Calculated properties

Formula; Symmetry; expt.; Method; Remark; Enthalpy of formation [eV/atom]
SnHf2SiO8; Immm; -; MACE-MPA-0 (machine-learned potential); -; -2.91
Ta4WZr2C7; Cm; -; AM05; doubtful: it includes the strain energy of another functional's geometry; -0.64
quartz-type GeO2; -; formation enthalpy -550 kJ/mol (298 K, thermochemical tables); LDA; -; -1.86
Cu2TaCo3; Cm; -; r²SCAN; doubtful: it includes the strain energy of another functional's geometry; 0.16
WP2; Pa-3; -; r²SCAN; -; 0.39
LiAl7; P-6m2; -; MACE-MPA-0 (machine-learned potential); -; -0.01
BiAsSeTe2; R3m; -; optB88-vdW; -; -0.16
Ge4Si3C; Pm; -; revTPSS; -; 0.28